Formula, Space group, System, lab value, Method, Remark, Result
Hg2CdZnSeS3, "P2_1, monoclinic", -, -, r²SCAN+rVV10, -, shear modulus 17 GPa; Young modulus 48 GPa
"iron(II,III) oxide (Fe3O4)", "P4_1, tetragonal", "gap: own, wavelength: 700, thickness: 300", -, "r²SCAN+U with independent particles and r²SCAN+U's gap, where absorption reaches 1 per μm", "by direct transitions alone, 0.10 eV above the indirect gap", absorption onset (α = 1 μm⁻¹) 1.16 eV
Ge5Si7As2, P3m1, -, -, r²SCAN+D4, -, bulk modulus 56 GPa
YAlS3, "Pnma, orthorhombic", -, -, r²SCAN+rVV10, -, D_calc 3.70 g/cc; ΔE vs. competing phases 31 meV/atom; atomisation energy per atom 5.29 eV per atom
Li2Cd3SiTe3S3, "P1, triclinic", (010) facet, -, r²SCAN, -, γ_surf 0.26 J m-2
lanthanum nickel borocarbide (LaNi2B2C), "I4/mmm, tetragonal", "(110) facet, no spin", -, r²SCAN, -, γ_surf 1.48 J m-2
Ti5Si3C, P63/mcm, -, -, r²SCAN, -, E_f -0.87 eV per atom
Ti9Sn4O26, "C2/m, monoclinic", (001) facet, -, r²SCAN, -, γ_surf 0.73 J m-2
Mo2O3(PO4)2, "Fmm2, orthorhombic", temperature: 300, -, HSE, -, "κph at 300 K along the most thermally conductive direction, from the BTE at the HSE06 level 3.87 W m-1 K-1; average lattice thermal conductivity without isotope scattering at 300 K from the Boltzmann transport equation using HSE06 2.48 W m-1 K-1; 4-phonon scattering normalised by total scattering for heat-transporting modes at 300 K (phonon Boltzmann equation, HSE06 hybrid DFT) 32.0 %; cutoff MFP giving half of the total lattice thermal conductivity at 300 K by the BTE with the HSE06 hybrid functional 3.1 nm; BTE-calculated a-axis lattice thermal conductivity κL at T = 300 K at the HSE06 level 3.87 W m-1 K-1; HSE06-BTE κl ∥ b at 300 K 1.86 W m-1 K-1"
Sc2TcRu, "Fm-3m, cubic", -, -, r²SCAN, -, shear modulus 35 GPa; Young modulus 96 GPa
zirconium diselenide (ZrSe2), "R-3m, rhombohedral", -, -, G0W0@r²SCAN, -, electron complexity factor (G0W0) 4.7; G₀W₀ conduction-band effective mass in the light-mass direction 0.37 m₀; electron effective mass m* from one-shot GW along the axis of largest mass 0.74 m₀; assured electron complexity factor (G0W0) 4.7; assured electron density-of-states effective mass (G0W0) 1.25 m₀
Cu3Nb7O19, "C2, monoclinic", (100) facet, -, r²SCAN+U, -, γ_surf 0.64 J m-2
Sr4La4Al5TaSi2O24, P-42m, -, -, r²SCAN, -, E_f -3.40 eV per atom
W2Re6B, "P-3m1, trigonal", (01-14) facet, -, r²SCAN, -, γ_surf 2.74 J m-2
B2 LiAg, -, spin-orbit: if heavy, -, r²SCAN, -, "phonon-limited resistivity at 300 K along the most conductive direction (r2SCAN, with any spin-orbit correction) 7.64 μΩ-cm; ρ_max/ρ_min over directions (r2SCAN, SOC-corrected where applicable) 1.00; phonon contribution to the resistivity at 77 K from Ziman's formula with the r2SCAN functional and any spin-orbit coupling (SOC) correction 1.49 μΩ-cm; (1/ρ)(dρ/dT) of the phonon-limited resistivity at 300 K in r2SCAN with any SOC correction 0.362 % per K; Drude scattering time τ at 300 K 10.7 fs; plasma energy ħω_p (r2SCAN) 7.74 eV"
Tl2GeS4, P-1, -, -, DD-r²SCANH with spin-orbit coupling, -, calculated band gap 2.79 eV
alpha-mercury sulfide, -, "temperature: 600, bands: hse06, carriers: electrons, doping: 19", -, "strained cells' levels (r²SCAN, without spin-orbit coupling)", -, electron deformation potential 1.4 eV
ZnGe5As2, P-4m2, -, -, r²SCANh, -, calculated band gap 0.16 eV
erbium chloride (ErCl3), "C2/m, monoclinic", -, -, r²SCAN+rVV10, -, V/N 31.8 Å^3/atom
stannite Cu2ZnSiTe4, I-42m, "temperature: 600, bands: hse06, carriers: electrons, doping: 19", -, perturbation theory (r²SCAN), -, high-frequency dielectric constant ε∞ used in the AMSET calculation 11.2
KNiF5, "P2_12_12_1, orthorhombic", -, -, r²SCAN, -, D_calc 3.39 g/cc; ΔE vs. competing phases 5 meV/atom; atomisation energy per atom 3.57 eV per atom
TaSi2N4, "P6_3/mmc, hexagonal", -, -, r²SCAN, -, shear modulus 81 GPa; Young modulus 195 GPa
AcTaO4, "P2_1/c, monoclinic", -, -, Slack's formula on r²SCAN's elastic constants, -, Slack-model lattice thermal conductivity κL at 300 K 1.4 W m-1 K-1
AgHg2GaSCl3, "P-1, triclinic", -, -, HSEsol, -, calculated band gap 1.92 eV
ilmenite-type lithium tantalate, "R-3, rhombohedral", -, "LiTaO3 (R3c): bulk modulus 125.9 GPa (single crystal, 298 K, constant E, Reuss value from measured single-crystal elastic constants)", r²SCAN+U, -, bulk modulus 93 GPa
Ga2OF4, "P-1, triclinic", temperature: 300, -, HSE, -, "lattice thermal conductivity along the c axis at 300 K (BTE, HSE06) 2.13 W m-1 K-1"
Cu6TiSi2S9, Imm2, -, -, r²SCANh, -, V/N 17.8 Å^3/atom
V2MnFe5, "P4/mmm, tetragonal", -, -, r²SCAN, -, E_f -0.07 eV per atom
Tl2Pb2ZrO5, "C2/m, monoclinic", -, -, r²SCANh, without LO-TO splitting, highest-frequency Γ mode without LO–TO splitting 590 cm⁻¹
NaLiTe, "P4/nmm, tetragonal", (112) facet, -, r²SCAN+rVV10, -, γ_surf 0.40 J m-2
B3 magnesium sulfide, -, -, MgS (Fm-3m): volume 17.61 Å³/atom (diffraction), HSEsol, -, V/N 22.4 Å^3/atom
K4ZnGa12P10, "I-43m, cubic", "temperature: 600, bands: hse06, carriers: electrons, doping: 19", -, phonons at Γ and the response to a field (r²SCAN), -, AMSET input static dielectric constant ε0 14.8; ħω_po 27 meV